MACE-MPA-0 (machine-learned potential) gives chromous sulfide (P63/mmc, hexagonal) (remark: doubtful: it relaxed to a cell whose proportions differ from the given one's by over 8%) a volume of 14.3 Å³ per atom. Experimentally, CrS (P63/mmc) has a volume of 14.81 Å³/atom (diffraction).